1. Mg₈Sc₁₅InO₃₂ (space group R3̄m): r²SCAN0 density 3.74 g/cm³, energy above competing phases 53 meV/atom
2. Gd₃AlO₆ (space group Cmc2₁), neutral aluminum vacancy (VAl), Al-rich: r²SCAN defect formation energy 11.27 eV
3. Cs₂₄Cr₇WO₂₈ (space group P1): HSE06 (remark: the magnetic order is undecided) net moment 0.03 μB per atom
4. HfSiSe (space group P4/nmm): r²SCAN elongation of the equilibrium shape 1, flatness of the equilibrium shape 16.073, share of the equilibrium shape on its main form of face 89 %, sphericity of the equilibrium shape 0.34
5. Bi₂MnSe₄ (space group C2/m), (001) surface plane: r²SCAN+rVV10 semilocal electron affinity 3.80 eV, semilocal ionisation energy 4.80 eV
6. Sc₄Ti₃SnO₁₄ (space group R3̄m): an optimally tuned hybrid (PBE-based, with a spin-orbit correction) calculated excess of the least direct gap over the band gap, by the optimally tuned hybrid 0.00 eV
7. ordered Sn₀.₁₂₅Ge₀.₈₇₅ (space group P4̄3m): BEEF-vdW energy of formation 0.03 eV per atom
8. Ca₃Be₂Si₄ (space group P6̄2m): r²SCAN calculated band gap 0.00 eV
9. Sb2TeS5 (space group Pmmn): r²SCAN+rVV10 density 4.16 g/cm³, energy above competing phases 77 meV/atom, cohesive energy 3.06 eV/atom
10. Sc₂Ti₃Si₄ (space group P2₁/c), (110) surface plane: r²SCAN+rVV10 surface energy 2.18 J/m²
11. D024 ZrPd3 (space group P63/mmc): r²SCAN volume 16.0 Å³ per atom [lab value: volume 15.74 Å³/atom (diffraction)]
12. AgZnGaSe3 (space group Cm), (010) surface: r²SCAN+rVV10 surface energy 0.43 J/m²